Calculations on TeO₂ (tellurium dioxide) (Fdd2, #43) with DFT-r2SCAN yield a calculated least direct gap of 4.38 eV and a calculated band gap with spin-orbit coupling of 3.52 eV. In the lab, TeO2 (alpha-TeO2 (paratellurite), P41212) shows a smallest direct gap of 3.79 eV (powder, diffuse reflectance spectroscopy). In the lab, TeO2 (α, P41212) shows an optical gap of 3.75 eV.